Computed values

compound	space group	system	method	remark	result	expt.
Li2Mg12ScAlO16	R-3m, rhombohedral	(10-17) facet	r²SCAN+rVV10	may be polar	surface energy 1.9 J/m2	-
Mg2CrTa2O8	P-1	-	r²SCAN+U	-	free path beyond which half of the heat is carried at 300 K by the Boltzmann equation in r2SCAN+U 30.6 nm; share of the heat-carrying phonons' scattering that is by four-phonon collisions at 300 K by the Boltzmann equation in r2SCAN+U 5.7 %	-
PbO2	Pnma, orthorhombic	-	hybrid DFT (HSE06)	-	volume 13 Å³/atom	PbO2 (P42/mnm): volume = 13.88 Å³/atom (diffraction)
Ni2BeSi	Fm-3m	-	DFT-PBEsol	-	net moment 0.0 μB/atom	-
CdCoCr4O8	F-43m, cubic	temperature: 300	Boltzmann equation in PET-OMat, on a structure that the potential relaxed and DFT didn't	-	mean lattice thermal conductivity at 300 K by the Boltzmann equation in a learned potential 16.24 W/(m K); lattice thermal conductivity in its best direction at 300 K by the Boltzmann equation in a learned potential 16.24 W/(m K); lattice thermal conductivity in its worst direction at 300 K by the Boltzmann equation in a learned potential 16.24 W/(m K); ratio of the best direction's lattice thermal conductivity to the worst's at 300 K by the Boltzmann equation in a learned potential 1.00; mean lattice thermal conductivity with one isotope of each element at 300 K by the Boltzmann equation in a learned potential 16.60 W/(m K); mean width of the phonons, as a share of their frequency, at 300 K by the Boltzmann equation in a learned potential 0.70 %	-
Cs6Cd6Te11	P1, triclinic	gap: HSE06, wavelength: 589, thickness: 500	r²SCAN+rVV10	-	theoretical Kane energy of the transition across the least direct gap 0.00 eV	-
GeSb2Te4	C2/m, monoclinic	-	r²SCAN+rVV10	-	shear modulus 22 GPa; Young's modulus 53 GPa	-
zincospiroffite (Zn2Te3O8)	-	temperature: 900, bands: hse06, carriers: electrons, doping: 19	AMSET without the carriers' screening of phonons (r²SCAN's bands fitted to HSE06's, with spin-orbit coupling)	-	mobility of electrons at 900 K by AMSET 1 cm²/(V s); mobility of electrons at 900 K by AMSET along the second-best axis 0.0 cm²/(V s); share of polar phonons in the pure crystal's scattering of electrons at 900 K 97 %; rate at which polar phonons scatter electrons in the pure crystal at 900 K 1122.0 per ps; mobility with 10¹⁹ electrons per cm³ at 900 K by AMSET 1 cm²/(V s); conductivity with 10¹⁹ electrons per cm³ at 900 K by AMSET 1 S/cm	-
La3GaO6	R-3, rhombohedral	-	DFT-PBEsol	-	shear modulus 36 GPa; Young's modulus 97 GPa	-
CaYZn4	Immm, orthorhombic	-	DFT (r2SCAN)	-	bulk modulus 61 GPa	-
Ti6Be2BC6	R-3m, rhombohedral	-	DFT-PBEsol	-	net moment 0.0 μB/atom	-
Zr3NbN4	R-3m, rhombohedral	-	DFT (r2SCAN)	-	net moment 0.0 μB/atom	-
Mg3BeTe4	P-43m	-	r²SCAN+rVV10	-	bulk modulus 43 GPa	-
Pd3Zn	P4/mmm, tetragonal	-	DFT (LDA)	-	volume 14 Å³/atom	-
Zr2Si3	Pmmn, orthorhombic	-	phonons alone in r²SCAN, at 300 K	-	mean free path of electrons at 300 K in r2SCAN 10.1 nm	-
BaMg2Bi2	Pnma, orthorhombic	(201) facet	DFT (r2SCAN)	-	surface energy 0.5 J/m2	-